Computed values

[r2SCAN0] α-Rh2O3, geometry: r2SCAN: theoretical smallest valence-to-conduction band separation at the same k-point = 3.82 eV [experimental value: Rh2O3 (III, Pbca): band gap = 1.2 eV]
[HSE06] ZnAs (space group Pbca): formation energy from the elements = -0.2 eV atom⁻¹
[r2SCAN] K2EuSiSe5 (space group P21/c): m_spin(Eu) = 6.85 μ_B
[PBE0] cotunnite-type SnCl2 (space group #62): theoretical smallest valence-to-conduction band separation at the same k-point = 4.76 eV [experimental value: band gap = 3.9 eV]
[r2SCANh] orthorhombic CuTe: formation energy from the elements = -0.1 eV atom⁻¹ [experimental value: formation enthalpy = -23.19 kJ/mol (powder, 298 K, high-speed emf)]
[r2SCAN0] spinel MnFe2O4 (space group #227): isotropic shear modulus = 70.9 GPa, isotropic modulus of elasticity E = 189 GPa, isotropic Poisson ratio ν = 0.332, C11 = 248 GPa, C12 = 157 GPa, C13 = 157 GPa
[PBE0] Ba2GdNbO6 double perovskite (space group #87) (remark: of the electrons alone, at long wavelengths): refractive index n = 2.06, refractive index anisotropy (Δn) = 0.0167
[revPBE+D3] TiOCl (space group #59): lattice parameter along the a axis = 3.218 angstrom, cell parameter along the b axis = 3.980 angstrom, cell length c = 7.308 angstrom [experimental value: a = 3.786, c = 8.045 Å (orthorhombic undistorted, diffraction, on the paper's own axes)]
[PBEsol, at 300 K with vibrations, on the crystal relaxed again in that] MnSiO3 (space group #14): cell volume per atom = 12 Å³ per atom [experimental value: volume = 11.39 Å³/atom (diffraction)]
[PET-OMat (a learned potential that was trained on PBE), at its own relaxed structure and not DFT's] tolbachite (CuCl2): formation energy from the elements = -0.5 eV atom⁻¹ [experimental value: formation enthalpy = -220.1 kJ/mol (298 K)]
[vdW-DF3-opt2] A15 Ti3Ir: cell volume per atom = 15 Å³ per atom [experimental value: volume = 15.64 Å³/atom (diffraction)]
[PBE0] BaTe4O9 (space group #15): cell volume per atom = 17 Å³ per atom [experimental value: volume = 16.88 Å³/atom (293 K, diffraction)]
[vdW-DF-cx] LaV2Al20 (space group Fd-3m): lattice parameter along the a axis = 14.537 angstrom [experimental value: a = 14.622 Å (diffraction)]
[PBEsol] Pb3BiV3O12 (space group Cc): formation energy from the elements = -2.0 eV atom⁻¹
[HSEsol] rocksalt NaI: theoretical smallest valence-to-conduction band separation at the same k-point = 4.64 eV [experimental value: band gap = 5.89 eV]
[vdW-DF-cx] Bi4Ge3O12 (space group #220): C33 = 120 GPa, C44 = 41.9 GPa, C66 = 41.9 GPa [experimental value: C44 = 43.6 GPa (single crystal, 298 K)]